First-principles data

With DFT (r2SCAN), we obtain for cubic HfTiNb$_{2}$ in F$\bar{4}$3m a largest atomic moment of 1.12 μB, a magnetisation of 0.23 T, a size of the spin polarisation at Fermi level of 32 % and a lead of parallel spins over the best other order of 75 meV per magnetic atom. Calculations on hexagonal LiZrSe$_{2}$ in P6$_{3}$/mmc with DFT (r2SCAN) yield a largest atomic moment of 0.44 μB, a magnetisation of 0.00 T and a lead of parallel spins over the best other order of -10 meV per magnetic atom. With revTPSS, we obtain for rhombohedral Ho$_{3}$Mn$_{2}$Cu$_{7}$ in R$\bar{3}$m (remark: 4f moments left out) a largest atomic moment of 3.17 μB, a magnetisation of 0.39 T, a size of the spin polarisation at Fermi level of 27 % and a lead of parallel spins over the best other order of 13 meV per magnetic atom. With r2SCAN+U, we obtain for tetragonal Ca$_{4}$CrV$_{3}$O$_{12}$ in I4$_{1}$/a a largest atomic moment of 2.54 μB, a magnetisation of 0.23 T, a size of the spin polarisation at Fermi level of 100 % and a lead of parallel spins over the best other order of 10 meV per magnetic atom. Calculations on orthorhombic CuGe$_{2}$O$_{5}$ in Pmma with DFT (r2SCAN) yield a largest atomic moment of 0.70 μB, a magnetisation of 0.00 T and a lead of parallel spins over the best other order of -31 meV per magnetic atom. Calculations on Mn2GaGe2N5 in C222 with DFT (r2SCAN) yield a largest atomic moment of 3.76 μB, a magnetisation of 0.00 T and a lead of parallel spins over the best other order of -279 meV per magnetic atom. With DFT (r2SCAN), we obtain for orthorhombic Fe$_{3}$Pd$_{5}$ in Cmmm a largest atomic moment of 3.44 μB, a magnetisation of 1.20 T, a size of the spin polarisation at Fermi level of 56 % and a lead of parallel spins over the best other order of 24 meV per magnetic atom. Calculations on monoclinic V$_{2}$O$_{4}$F in Cm with r2SCAN+U+rVV10 yield a largest atomic moment of 0.65 μB, a magnetisation of 0.00 T and a lead of parallel spins over the best other order of -2.2 meV per magnetic atom. Calculations on orthorhombic CoMn$_{5}$S$_{4}$ in Pmm2 with DFT (r2SCAN) (remark: the magnetic order is undecided) yield a largest atomic moment of 4.15 μB, a magnetisation of 0.50 T, a size of the spin polarisation at Fermi level of 18 % and a lead of parallel spins over the best other order of -103 meV per magnetic atom. Calculations on monoclinic V$_{2}$BrClF$_{4}$ in P2/m with r2SCAN+U+rVV10 yield a largest atomic moment of 1.51 μB, a magnetisation of 0.00 T and a lead of parallel spins over the best other order of -19 meV per magnetic atom. With r2SCANh, we obtain for orthorhombic Fe$_{4}$O$_{5}$ in Cmcm (remark: the magnetic order is undecided) a largest atomic moment of 3.76 μB, a magnetisation of 0.60 T and a lead of parallel spins over the best other order of -64 meV per magnetic atom. Calculations on monoclinic La$_{3}$Ni$_{2}$TaO$_{9}$ in P2$_{1}$/c with r2SCAN+U yield a largest atomic moment of 1.68 μB, a magnetisation of 0.00 T and a lead of parallel spins over the best other order of -52 meV per magnetic atom. Calculations on tetragonal Fe$_{2}$O$_{3}$ in I4$_{1}$/amd with r2SCAN+U yield a largest atomic moment of 3.90 μB, a magnetisation of 0.00 T and a lead of parallel spins over the best other order of -256 meV per magnetic atom. Measurements on Fe2O3 (α, corundum, R-3c) find an ordered moment of 5 μB (for Fe). Measurements on Fe2O3 (γ, maghemite, spinel, Fd-3m) find a saturation magnetisation of 0.503 T (298 K, approximate, bulk value). With r2SCAN+U, we obtain for GeV3O9 in Cc (remark: the magnetic order is undecided) a largest atomic moment of 0.57 μB, a magnetisation of 0.06 T and a lead of parallel spins over the best other order of 1 meV per magnetic atom. Calculations on Ti5V4Fe15Si8 in F-43m with DFT (r2SCAN) (remark: the magnetic order is undecided) yield a largest atomic moment of 1.64 μB, a magnetisation of 0.19 T and a size of the spin polarisation at Fermi level of 80 %. Calculations on rhombohedral FeVO$_{3}$ in R32 with r2SCAN+U (remark: the magnetic order is undecided) yield a largest atomic moment of 3.92 μB, a magnetisation of 0.69 T and a lead of parallel spins over the best other order of -129 meV per magnetic atom. Experimentally, FeVO3 (phase not stated) has a saturation moment per atom of 0.03 μB (4.2 K, at 11 kG, weak net moment, vibrating coil magnetometer). Calculations on tetragonal FeNbO$_{4}$ in P$\bar{4}$2$_{1}$m with r2SCANh yield a largest atomic moment of 3.99 μB, a magnetisation of 0.00 T and a lead of parallel spins over the best other order of -99 meV per magnetic atom. Calculations on monoclinic AlMoO$_{3}$ in P2$_{1}$/m with r2SCAN+U yield a largest atomic moment of 1.72 μB, a magnetisation of 0.00 T and a lead of parallel spins over the best other order of -78 meV per magnetic atom. Calculations on K3VO3 in C2/m with r2SCAN+U yield a largest atomic moment of 1.27 μB, a magnetisation of 0.00 T and a lead of parallel spins over the best other order of -32 meV per magnetic atom. Calculations on orthorhombic MnGe$_{7}$O$_{16}$ in Cmmm with hybrid DFT (HSE06) (remark: the magnetic order is undecided) yield a largest atomic moment of 2.58 μB, a magnetisation of 0.16 T and a lead of parallel spins over the best other order of 0.0 meV per magnetic atom. With DFT (r2SCAN), we obtain for hexagonal ScZrN$_{2}$ in P6$_{3}$/mmc a largest atomic moment of 0.20 μB, a magnetisation of 0.00 T, a size of the spin polarisation at Fermi level of 0.00 % and a lead of parallel spins over the best other order of -14 meV per magnetic atom. Calculations on monoclinic CuTiO$_{3}$ in P2$_{1}$/c with r2SCAN+U yield a largest atomic moment of 0.67 μB, a magnetisation of 0.00 T and a lead of parallel spins over the best other order of -20 meV per magnetic atom. Calculations on monoclinic Nd$_{7}$Ru$_{8}$O$_{24}$ in Pm with DFT (r2SCAN) (remark: 4f moments left out) yield a largest atomic moment of 0.81 μB, a magnetisation of 0.27 T, a size of the spin polarisation at Fermi level of 100 % and a lead of parallel spins over the best other order of 7 meV per magnetic atom. Calculations on tetragonal Fe$_{2}$NiPd in P4/mmm with DFT (r2SCAN) yield a largest atomic moment of 3.11 μB, a magnetisation of 1.64 T, a size of the spin polarisation at Fermi level of 54 % and a lead of parallel spins over the best other order of 131 meV per magnetic atom. With r2SCAN+U, we obtain for tetragonal Cu$_{5}$ZnO$_{8}$ in I$\bar{4}$m2 a largest atomic moment of 0.98 μB and a magnetisation of 0.00 T. With DFT (r2SCAN), we obtain for orthorhombic Sc$_{2}$NbCo$_{2}$ in Immm (remark: the magnetic order is undecided) a largest atomic moment of 0.56 μB, a magnetisation of 0.00 T, a size of the spin polarisation at Fermi level of 0.00 % and a lead of parallel spins over the best other order of -2 meV per magnetic atom. Calculations on tetragonal Mg$_{4}$MnO$_{5}$ in I4/m with r2SCAN+U yield a largest atomic moment of 4.17 μB, a magnetisation of 0.00 T and a lead of parallel spins over the best other order of -24 meV per magnetic atom. Calculations on hexagonal CuO in P6$_{2}$22 with r2SCAN+U yield a largest atomic moment of 0.61 μB, a magnetisation of 0.00 T and a lead of parallel spins over the best other order of -68 meV per magnetic atom. As measured, CuO (phase not stated) has an ordered moment of 0.68 μB (for Cu, very low temperature). With DFT (r2SCAN), we obtain for hexagonal VPt$_{3}$ in P6$_{3}$/mmc a largest atomic moment of 1.34 μB, a magnetisation of 0.00 T, a size of the spin polarisation at Fermi level of 0.00 % and a lead of parallel spins over the best other order of -8.4 meV per magnetic atom. In the lab, VPt3 (Pm-3m) shows a saturation moment per atom of 0.025 μB (4.2 K, high-field magnetization to 150 kOe). In the lab, VPt3 (phase not stated) shows an ordered moment of 1 μB (for V, 1.7 K, atomically ordered). Calculations on ZnV2WO6 in R3 with r2SCAN+U yield a largest atomic moment of 2.04 μB, a magnetisation of 0.00 T and a lead of parallel spins over the best other order of -3 meV per magnetic atom. Calculations on cubic V$_{6}$PtZn in Pm$\bar{3}$ with DFT (r2SCAN) yield a largest atomic moment of 0.65 μB, a magnetisation of 0.00 T, a size of the spin polarisation at Fermi level of 0.00 % and a lead of parallel spins over the best other order of -7 meV per magnetic atom. With DFT (r2SCAN), we obtain for tetragonal Sc$_{2}$ZrTe$_{2}$ in I4/mmm (remark: the magnetic order is undecided) a largest atomic moment of 0.20 μB, a magnetisation of 0.07 T, a size of the spin polarisation at Fermi level of 7 % and a lead of parallel spins over the best other order of 0.0 meV per magnetic atom.